DFT results

K2SnBr6 (I4/m) | GGA-PBEsol | formation energy -1.33 eV per atom [observed: K2SnBr6 (phase not stated): formation enthalpy = -1218 kJ/mol (298 K)]
AgCd₂GaO₄ (Ama2) | MACE-MPA-0 (machine-learned potential) | G_Hill 16.90 GPa | E_VRH 47.80 GPa | ω_max(Γ) of the simulation cell 577.5 cm-1 | energy per atom referenced to the I4̄2m atomic arrangement 42.31 meV per atom | VRH Poisson's ratio 0.414 | isotropic aggregate V_P 4.313 km s⁻¹
C₅H₅NO₃S (P2₁/c) | vdW-DF-C09 | effective mass of electrons 2.29 m_e
Fe₅Si (P6̄2m), +1% biaxial strain in the (0001) plane | GGA-PBEsol | electronic DOS in a window of about ±0.2 eV centered on the Fermi energy 1.151 states/eV per atom | spin polarization around the Fermi energy 13.91 % | maximum local spin moment 0.979 μB | magnetocrystalline anisotropy energy (positive for an easy axis) -0.005 meV per atom | magnetocrystalline anisotropy energy density (positive for an easy axis) -0.085 MJ/m³ | orbital part of the moment on the most strongly magnetic element 0.025 μB
bismuth (Im3̄m) | SCAN | V/N 30.3 Å^3/atom [observed: Bi (R-3m): volume = 35.38 Å³/atom (diffraction)]
RuNiCu (Imm2), at 7.5 GPa | rev-vdW-DF2 | V/N 11.8 Å^3/atom
WZn₆ (Fm3̄m) | r²SCAN | bulk modulus B 113 GPa
Xe (P63/mmc), at 1.5 GPa | HSE06+BSE | exciton binding energy (lowest direct state) 0.832 eV | excitation energy of the lowest-lying bright excitonic state 6.656 eV | n(589 nm) with excitonic effects 1.758 [observed: Xe (fcc, Fm-3m) at ambient pressure: exciton binding energy = 1.02 eV (Wannier series Rydberg from n>1 states; n=1 exciton deviates, exciton series spectra); Xe (solid, Fm-3m) at ambient pressure: refractive index = 1.443 (at 546.1 nm, solid at the triple point)]
Ge₂SeS₃ (Pmc2₁) | r²SCAN | electronic DOS in a window of about ±0.4 eV centered on the Fermi energy 0.066 states/eV per atom
Sc2HfIn (P4/mmm) | WC | formation energy -0.26 eV per atom
GeSn3TeSe3 (Amm2) | r²SCAN | V/N 27.9 Å^3/atom
NiOBr (Pmmn) | LDA | magnetization M 0.00 μB per atom
Fe₂Pt₅Zn (I4/mmm), spins alternating (100) planes | r²SCAN | electronic DOS in a window of about ±0.4 eV centered on the Fermi energy 0.552 states/eV per atom | maximum local spin moment 3.385 μB | energy relative to the ferromagnetically initialized state 50.97 meV per Fe atom
W₃Sn (Pm3̄n) | GGA-PBEsol | V/N 16.5 Å^3/atom
Cd2Zn5S7 (R3m) | r²SCAN | formation energy -0.90 eV per atom
Rb₂K₂CdBi₂ (R3̄m), +2% biaxial strain in the (10-10) plane | SevenNet-l3i5 (machine-learned potential) | V/N 53.3 Å^3/atom
Co3Rh5 (P4/mmm), on the lattice of Co3Pd5 | HSE | calculated E_g 0.00 eV
Cr₄Co₈Sn₃Si (R3̄m) | GGA-PBEsol | magnetization M 1.00 μB per atom
B2 rhodium aluminide | r²SCAN | lattice parameter a 2.978 angstrom | density ρ 8.169 g/cm³ | mean nearest-neighbor separation 2.579 angstrom | d_min(Al–first shell) 2.579 angstrom | largest Al–ligand distance in the first coordination shell 2.579 angstrom [observed: a = 2.986 Å (CsCl type), density = 8.1 g/cm³ (X-ray)]
TcAgF6 (R-3) | GGA-PBEsol (remark: doubtful: the average over energy may be far from the value at the Fermi level itself, and can even change the other way) | electronic DOS in a window of about ±0.2 eV centered on the Fermi energy 1.731 states/eV per atom
MgCdSSe (R3m), -0.75% uniaxial strain along [0001] | GGA-PBEsol | V/N 25.2 Å^3/atom
W2ReS4Se2 (Cm) | BEEF-vdW | calculated E_g 0.00 eV
Co3CuN (Pm-3m) | HSE | V/N 10.6 Å^3/atom
PdFeCo₆ (Cmmm) | r²SCAN | bulk modulus B 199 GPa
Ti2SiN (R-3m) | r2SCAN+SOC | formation energy -1.20 eV per atom
Fe5Al3 (Im-3m), +1% biaxial strain in the (001) plane | r²SCAN (remark: doubtful) | V/N 12.2 Å^3/atom
Ag2CrSe2F (Pmmn), no spin | HSE | calculated E_g 0.00 eV
manganese disulfide (P6₃mc), spins parallel | LDA | maximum local spin moment 2.198 μB [observed: MnS2 (Pa-3): ordered moment = 5 μB (for Mn, 4.2 K)]
molybdenum diphosphide (C2/m), +1.2% uniaxial strain along [001] | OFR2 | calculated E_g 0.00 eV [observed: unstrained MoP2 (orthorhombic Cmc21): band gap = 0 eV (metallic, no gap)]
LaLuAsBi (R3m) | r²SCAN | V/N 29.5 Å^3/atom
C₉H₁₀N₂ (P2₁) | HISS | calculated smallest direct gap 5.577 eV | orientationally averaged effective hole mass (harmonic average) 2.934 m_e
IrSi₂ (C2/m), on the lattice of IrGe2 | r²SCAN | electronic DOS in a window of about ±0.2 eV centered on the Fermi energy 0.325 states/eV per atom